DFT results

A15 V3Ge in Pm-3n; GGA-PBEsol; volume: 13.0 Å³/atom; vs experiment: volume 13.55 Å³/atom (diffraction)
wurtzite InSb in P63mc, relaxed from Cmc2_1; GGA-PBE; volume: 36.1 Å³/atom; vs experiment: InSb (F-43m): volume 34.12 Å³/atom (diffraction)